First-principles data

r²SCAN+rVV10 predicts that ThSiH (Cmcm) has a V/N of 17 A^3/atom.
r2SCAN meta-GGA gives TiC (P6_3/mmc) a V/N of 10 A^3/atom. Experimentally, TiC (Fm-3m) has a volume of 10.13 Å³/atom (diffraction).
DFT (PBEsol) predicts that CeNiPb (F-43m) has a formation energy per atom of -0.4 eV per atom.
r²SCAN+rVV10 predicts that CsHgBrCl2 (P3221) has a V/N of 33 A^3/atom.
r²SCAN, of the electrons alone, at long wavelengths gives Ba2TaSbO6 (R3) an optical refractive index of 2.155 and a birefringence Δn of 0.110.
r2SCAN meta-GGA gives HfMoB (Cmcm) a calculated electronic band gap of 0.0 eV.
r2SCAN meta-GGA predicts that CaNiPF (P4/nmm) has a net spin moment of 0.0 μB/atom.
the Bethe-Salpeter equation (on r²SCAN's bands) gives Rb2Si2O5 (C2/c) (gap: G0W0) a lowest singlet exciton binding energy from the Bethe–Salpeter equation of 1.000 eV, an E(first bright exciton) − E(S1) of 0.000 meV, an energy of the first non-dark singlet exciton relative to the lowest singlet of 0.000 meV, a first bright exciton's total oscillator strength of 0.41 per nm³, an oscillator strength f of the lowest-energy bright exciton, maximized over light polarization of 1.2 per nm³ and a singlet–triplet energy gap ΔEST of 137.5 meV.
r²SCAN+rVV10 predicts that InTeCl (Pnnm) (remark: without LO-TO splitting) has a maximum zone-center phonon frequency (no LO-TO splitting) of 314 cm-1.
r²SCAN+rVV10 predicts that ThReN3 (R-3c) has a formation energy per atom of -1.1 eV per atom.
r2SCAN meta-GGA predicts that LiAlF4 (Cccm) has a crystal density of 2.56 g/cm3, a decomposition energy (negative if stable) of 13 meV per atom and a cohesive energy of 5.08 eV per atom.
HSE06 hybrid DFT predicts that SrSiP2 (I-42d) has a calculated electronic band gap of 1.8 eV.
PBEsol, quasi-harmonic to first order predicts that Al8C3N4 (R-3m) has an average αL (PBEsol, 300–1000 K) of 6.2 10⁻⁶/K, an orientationally averaged linear TEC α at T = 300 K (GGA-PBEsol) of 4.4 10⁻⁶/K, a Grüneisen γ (PBEsol, 300 K) of 0.90 and an αV BT (300 K, PBEsol) of 2.26 MPa/K.
rev-vdW-DF2 predicts that TlSbS4 (P4/nbm) has a crystal density of 5.31 g/cm3 and a density of states at the Fermi level of 0.008 per eV per atom.
r²SCANh gives NaAlTe2 (I4/mcm) a calculated electronic band gap of 2.3 eV.
r2SCAN meta-GGA gives Pd2CuZn (I-4m2) a crystal density of 10.34 g/cm3, a decomposition energy (negative if stable) of 114 meV per atom, a cohesive energy of 3.70 eV per atom and a density of states at the Fermi level of 0.37 per eV per atom.
r2SCAN meta-GGA predicts that Na2O (Fm-3m) has a ratio of maximum to minimum directional lattice thermal conductivity at 300 K from the Boltzmann transport equation with the r2SCAN functional of 1.00, a minimum over directions of the lattice thermal conductivity κl at 300 K from r2SCAN Boltzmann transport of 9.98 W/(m K), a r2SCAN BTE mode-averaged phonon linewidth normalized by frequency at 300 K of 4.6 %, a phonon thermal conductivity κph in the direction where it is highest, from the Boltzmann equation with r2SCAN at 300 K of 9.98 W/(m K), a MFP below which phonons contribute 50% of κ_lat at 300 K (r²SCAN, BTE) of 18.6 nm and an average lattice thermal conductivity κL at 300 K without isotope scattering (Boltzmann transport equation, r2SCAN) of 9.99 W/(m K).
r²SCAN+rVV10 with independent particles and HSE06's gap gives CaCdPCl (P-3m1) an IPA optical dielectric constant of 6.12, a polarization anisotropy of the absorption onset of 0.57 eV, a theoretical maximum solar cell efficiency for a film 500 nm thick of 8.9 % and a linear absorption coefficient at a wavelength of 589 nm of 0.00 per μm.
r²SCAN+rVV10 predicts that Pb2InSe2I (P3m1) has a formation energy per atom of -0.6 eV per atom.
r2SCAN meta-GGA predicts that MoTcB2C (P63mc) has a net spin moment of 0.0 μB/atom.
r2SCAN meta-GGA predicts that NaMo6S8 (P-3) has a signed spin polarisation of the current (majority +, minority −) of -25 %, a minimum plasma frequency over all directions of 0.92 eV, a free-carrier plasma frequency along the direction where it is highest of 2.68 eV, a resistivity–MFP product of 32.9 10⁻¹⁶ Ω m², a ρλ along the best axis of 14.3 10⁻¹⁶ Ω m² and a ρλ along the worst axis of 94.1 10⁻¹⁶ Ω m².
r2SCAN meta-GGA predicts that LiAgBr2 (R-3m) has a crystal density of 5.03 g/cm3, a decomposition energy (negative if stable) of 20 meV per atom and a cohesive energy of 2.86 eV per atom.
r²SCAN+rVV10, from the Fermi surface predicts that Y3IrI3 (P2_1/m) has an average unscreened plasma frequency of 1.49 eV.
at 1064 nm, r²SCAN carried to HSE06's gap by Miller's rule predicts that Cs2K2TiO4 (I-42m) has a maximum second-order NLO coefficient d with the second harmonic co-polarized with the 1064 nm pump of 0.08 pm/V, an orientationally averaged second-order non-linear coefficient d for a 1064 nm pump of 0.06 pm/V, a phase-matched figure of merit d_eff²/n³ at 1064 nm of 0.001 pm²/V² and a largest phase-matchable effective SHG coefficient at 1064 nm of 0.06 pm/V.